ThOTe (space group P4/nmm) was studied in r²SCAN+rVV10, where its ΔE_f equals -2.93 eV/atom.

In experiments on K2SiO3 (phase not stated), the formation enthalpy is -372.5 kcal/mol, or -2.692 eV/atom (298 K). K₂SiO₃ (potassium metasilicate) (space group P2₁/c, No. 14) was studied in MACE-MPA-0 (a learned potential that was trained on PBE), at its own relaxed structure and not DFT's, where its ΔE_f equals -2.29 eV/atom.

Within r²SCAN+D4, Pd₂EuSi₂ (space group I4/mmm, No. 139) is found to have a ΔE_f of -0.87 eV/atom.

In experiments on LiBO2 (P21/c), the formation enthalpy is -1018 kJ/mol, or -2.638 eV/atom (monoclinic). Within B3LYP, α-lithium metaborate is found to have a ΔE_f of -2.65 eV/atom.

Within BEEF-vdW, TbB₄ (terbium tetraboride) (space group P4/mbm, No. 127) is found to have a ΔE_f of -0.60 eV/atom.

Experiment gives PtGe (Pnma) a formation enthalpy of -91 kJ/mol, or -0.47 eV per atom (by direct synthesis calorimetry). Within r²SCAN, corrected for spin-orbit coupling, orthorhombic platinum monogermanide is found to have a ΔE_f of -0.44 eV/atom.

Within r²SCAN+D3, Cs₂HfF₆ (cesium hexafluorohafnate) (space group P3̄m1, No. 164) is found to have a ΔE_f of -3.74 eV/atom.

In experiments on FeOCl (Pmmn), the formation enthalpy is -408.4 kJ/mol, or -1.411 eV/atom (rhombic, 298 K). FeOCl (ferric oxychloride) (space group Pmmn, No. 59) was studied in HSEsol, where its ΔE_f equals -1.50 eV/atom.

Within LAK, delafossite silver indium oxide is found to have a ΔE_f of -1.39 eV/atom.

Within DFT-PBE, LaCuOTe (space group P4/nmm) is found to have a ΔE_f of -1.88 eV/atom.

When GaMnNi2 (Fm-3m) is measured, the formation enthalpy is -119.2 kJ/mol, or -0.3089 eV/atom (298 K, direct reaction calorimetry). Within r²SCAN+rVV10, austenitic GaMnNi₂ is found to have a ΔE_f of -0.39 eV/atom.

InGdBa₂Se₅ (space group Cmc2₁, No. 36) was studied in r²SCAN+rVV10, where its ΔE_f equals -1.92 eV/atom.

VNa₃B₆O₁₃ (space group P2₁2₁2₁, No. 19) was studied in SCAN, where its ΔE_f equals -2.58 eV/atom.

Within revTPSS, Pd2Al (space group Pnma) is found to have a ΔE_f of -0.83 eV/atom.

In₂Zn₃S₆ (space group P3m1, No. 156) was studied in HSE06+D3, where its ΔE_f equals -0.78 eV/atom.

Experiment gives CaZrO3 (Pnma) a formation enthalpy of -1766.9 kJ/mol (298 K). Within rVV10, orthorhombic calcium zirconium oxide (space group Pnma, No. 62) is found to have a ΔE_f of -3.54 eV/atom.